Computed values

Calculations on ordered In0.8Ga0.2As0.6Sb0.4 (No. 8) (-1.6% biaxial strain in the (010) plane) with DFT (PBEsol) yield an atomic volume of 28.8 Å^3/atom. Calculations on orthorhombic Sr2Si (Pnma) (+0.75% biaxial strain in the (010) plane) with PET-MAD-S 1.6 (machine-learned potential) yield an atomic volume of 33.7 Å^3/atom. In the lab, unstrained Sr2Si (Pnma) shows a volume of 33.35 Å³/atom (diffraction). Calculations on Sn2Ni2La (No. 139) with WC yield a density of states within about 0.2 eV of the Fermi energy of 0.820 states/eV per atom. With GW (G0W0@PBEsol), we obtain for CaHfO2S (P4/mmm) (at 3 GPa) a calculated VBM–CBM gap of 3.60 eV. With DFT (r2SCAN), we obtain for LiNbO3-type lithium metatantalate (+0.75% uniaxial strain along [11-20]) an atomic volume of 10.6 Å^3/atom. Measurements on unstrained LiTaO3 (R3c) find a volume of 10.56 Å³/atom (diffraction). Calculations on Co4Mn5V (No. 123) with DFT (PBEsol) (remark: doubtful) yield a formation energy from the elements of -0.02 eV per atom. With PET-MAD-S 1.6 (machine-learned potential), we obtain for InBNP (No. 160) a lowest ω_opt(Γ) (< 0 if imaginary) of 138.3 cm⁻¹. With MACE-MPA-0 (machine-learned potential), we obtain for ordered Na0.5Li0.5BiO3 (No. 146) an atomic volume of 13.1 Å^3/atom.